DFT results

Formula, Space group, System, Theory, Remark, Result, observed
trigonal zinc telluride (ZnTe), P3m1, -, r²SCAN, -, density 5.606 g/cm3; mean nearest-neighbor separation 2.646 angstrom; lattice constant a 4.319 angstrom; c-axis length 28.31 angstrom; mean Te-site bond distance (CN = 4) 2.648 angstrom, "ZnTe (zincblende, F-43m): density = 5.7 g/cm³"
Sn4GeTe5, I4, -, r²SCAN, -, lowest zone-centre optic mode frequency (negative when imaginary) -32.91 1/cm, -
tetragonal Ga2MgGe, P4/mmm, -, GGA-PBEsol, -, product of resistivity and electron mean free path in the ab plane 6.799 10⁻¹⁶ Ω m²; ρλ product along [001] 5.852 10⁻¹⁶ Ω m²; Poisson's ratio (Hill) 0.421; isotropic aggregate VP 3.682 km/s; aggregate shear-wave velocity VS 1.358 km/s; Debye temperature from elastic constants 175.1 K, -
tetragonal AlScMg2, P4/mmm, -, HSE, -, lowest zone-centre optic mode frequency (negative when imaginary) 188.7 1/cm, -
hexagonal ZnNiBaH6, P-6m2, -, TASK, -, density of states N(E) averaged over approximately EF ± 0.2 eV 0.075 states/eV per atom, -
Ga3Al2N4P, R3m, "+1% biaxial strain in the (10-10) plane, other dimensions held", HSE12, -, calculated E_gap 0.0 eV, -
orthorhombic germanium dioxide (GeO2), Ibam, P = 6 GPa, r2SCAN+D3(BJ), without LO-TO splitting, ω_max(Γ) 834 1/cm, "GeO2 (rutile, P42/mnm) at ambient pressure: highest zone-centre phonon = 870 cm⁻¹ (single crystal, nonpolarized backscattering Raman)"
rhombohedral Ti2CAs, R-3m, -, r²SCAN, -, density of states N(E) averaged over approximately EF ± 0.2 eV 0.578 states/eV per atom; average Fermi velocity 3.626 10⁵ m/s; Drude plasma energy ħω_p averaged over directions 4.139 eV; Drude ħω_p (ab-plane component) 4.942 eV; directionally averaged resistivity–mean free path product 11.76 10⁻¹⁶ Ω m²; product of resistivity and electron mean free path in the ab plane 8.288 10⁻¹⁶ Ω m², -
triclinic ZnMgSeS, P1, "(001) biaxial strain, ε = +1.2%", PET-MAD-S 1.6 (machine-learned potential), -, elastic strain energy 1.777 meV per atom; average of the two in-plane principal stresses (tension taken as positive) 1.080 GPa, -
Ti3TaAl2N2, P3m1, -, r²SCAN, -, ΔHf -1.2 eV/atom, -
trigonal Sn2AuNi2, P3m1, P = 9 GPa, mBEEF, -, density of states N(E) averaged over approximately EF ± 0.2 eV 0.357 states/eV per atom, -
rhombohedral K5H4F, R-3m, shear strain of +1.2% between the [0001] and [11-20] directions, SevenNet-0 (machine-learned potential), without LO-TO splitting, ω_max(Γ) 684 1/cm, -
tetragonal LiY2Sb4, P-4m2, -, r²SCAN, -, bulk resistivity at room temperature 25 uOhm cm, -
rhombohedral Pb4SSe2Te, R3m, "(11-20) biaxial strain, ε = +1.5%", GFN1-xTB (tight binding), -, elastic strain energy 3.731 meV per atom; average of the two in-plane principal stresses (tension taken as positive) 1.349 GPa, -
monoclinic SbSeCl, C2/m, "(100) biaxial strain, ε = +3%", r2SCAN+rVV10, -, elastic strain energy 6.972 meV per atom; average of the two in-plane principal stresses (tension taken as positive) 1.302 GPa, -
AlB2-type HfB2, P6/mmm, -, GGA-PBEsol, -, mean atomic volume 10 A^3/atom, volume = 9.90 Å³/atom (diffraction)
Ta2NbMo3, R-3m, on the lattice of Hf2NbMo3, HSEsol+SOC, -, density of states N(E) averaged over approximately EF ± 0.2 eV 0.524 states/eV per atom, -
tetragonal AlCu3, I4/mmm, -, SG4, -, lowest zone-centre optic mode frequency (negative when imaginary) 155.8 1/cm, -
scheelite-type CaMoO4, I41/a, +1% biaxial strain in the (110) plane, rSCAN, -, calculated E_gap 3.8 eV, "unstrained CaMoO4 (tetragonal scheelite, I41/a): band gap = 3.79 eV (powder, UV-vis diffuse reflectance)"
trigonal WVSe2Te2, P3m1, -, PBEsol+SOC, -, calculated E_gap 0.0 eV, -
trigonal Mg3HgSe3Te, P3m1, "(11-20) biaxial strain, ε = -2.4%", B3LYP+SOC, -, calculated smallest direct gap 1.301 eV; elastic strain energy 7.081 meV per atom; average of the two in-plane principal stresses (tension taken as positive) -1.566 GPa, -
tetragonal Au2CaO4, I41/a, -, r²SCAN, -, ΔHf -1.2 eV/atom, -
ScNb2Si2, P4/mbm, -, optB88-vdW, -, mean atomic volume 17 A^3/atom, -
KBiSeTe, R3m, -, GGA-PBEsol, -, mean atomic volume 33 A^3/atom, -
orthorhombic GaInPdRu, Pmmm, -, TPSS, -, ΔHf -0.4 eV/atom, -
trigonal Al2GaSb3, P3m1, P = 2 GPa, evGW0@r2SCAN, -, calculated E_gap 1.5 eV, -
tetragonal CoFe2Ge, P4/mmm, -, HISS, -, mean atomic volume 13 A^3/atom, -
tetragonal GaPdIr2, P4/mmm, -, optB86b-vdW, -, mean atomic volume 14 A^3/atom, -
orthorhombic GaAlAu4Mg2Ca2, C222, "(010) biaxial strain, ε = -4.5%", r²SCAN, doubtful, density of states N(E) averaged over approximately EF ± 0.2 eV 0.416 states/eV per atom, -
CaNiZnSi2, I-4m2, -, HSE12s, -, mean atomic volume 16 A^3/atom, -
tetragonal PdZrTiHf, P4mm, -, GGA-PBEsol, doubtful, intraband plasma frequency ωp (E ∥ c) 3.469 eV; ρλ product along [001] 14.24 10⁻¹⁶ Ω m², -
hcp silver, -, shear strain of +0.75% between the [11-20] and [0001] directions, HSE, -, lowest zone-centre optic mode frequency (negative when imaginary) 69.66 1/cm, -